| Crystal | Space group | System | Method | Remark | Result | experiment |
|---|---|---|---|---|---|---|
| Ga1 In3 Se3 Te1 | Cm | - | LAK | - | calculated smallest direct gap 0.999 eV | - |
| ordered CdS0.5Se0.5 | P3m1 | - | PET-MAD-S 1.6 (machine-learned potential) | - | bulk modulus 54 GPa | - |
| Ga1 S1 | R-3m | - | PBE+D3(BJ) | - | formation energy -0.73 eV/atom | Ga1 S1 (P63/mmc): formation enthalpy -46.4 kcal/mol (298 K, combustion calorimetry) |
| Sc2In | P63/mmc | - | PBEsol | - | density 5.112 g/cm³; mean distance to the nearest neighbour 2.949 Å; lattice constant a 4.981 Å; lattice constant c 6.190 Å; mean distance from the Sc site to its first shell of neighbours 3.192 Å | a = 5.05, c = 6.3 Å (powder) |
| LaYTa2O8 | P2 | +1% biaxial strain in the (010) plane | PBEsol | - | longest distance from Ta to its first shell of neighbours 2.210 Å; strain normal to the (010) plane -1.007 % | - |
| Ho3Cr6NiC2 | Ama2 | - | PBE | - | volume 14.5 Å³/atom | - |
| ordered AlAs0.75Sb0.25 | R3m | - | PBEsol | - | mean electron effective mass 0.32 m_e | - |
| Cd2 S3 Se1 Zn2 | P3m1 | - | PET-OMat-S (machine-learned potential) | - | formation energy -0.68 eV/atom | - |
| Ta3AlC2 | P63/mmc | +1% uniaxial strain along [0001] | LAK | - | density of states within about 0.4 eV of the Fermi level 0.153 states/eV per atom | - |
| 4H-ZnS | P63mc | started as P63mc (form 2) | PBE | doubtful: it includes the strain energy of another functional's geometry | energy relative to the P63mc (form 1) structure 0.50 meV/atom | - |
| Al4 As1 P2 Sb1 | Pmm2 | - | LDA | doubtful | hole mass (harmonic mean over directions) 0.359 m_e | - |
| La6AlSn | P4/mmm | - | r²SCAN | - | formation energy -0.39 eV/atom | - |
| ordered In0.25Ga0.75Se | P3m1 | - | optB86b-vdW | - | calculated band gap 0.48 eV | - |
| ordered Sn0.25Si0.25Ge0.5 | P-4m2 | biaxially strained by -1% in the (001) plane | GFN1-xTB (tight binding) | - | energy relative to the unstrained cell 1.353 meV/atom; mean in-plane stress, positive in tension -0.826 GPa | - |
| Zr2Ni2Ge3Si | Pm | - | MACE-MPA-0 (machine-learned potential) | - | volume 15.8 Å³/atom | - |
| ReO3-type AlF3 | - | biaxially strained by -2% in the (001) plane | r²SCAN | doubtful | hole mass (harmonic mean over directions) 2.474 m_e | - |